Simulation summary

Task: estimate the DFT (r2SCAN) result for double perovskite Ba2NbO6Y.
Answer: V/N 15.1 Å³ per atom
In the lab, it shows a volume of 14.99 Å³/atom (diffraction).

Task: estimate the MACE-MPA-0 (machine-learned potential) result for RuIr3O8 (R-3).
Answer: V/N 10.1 Å³ per atom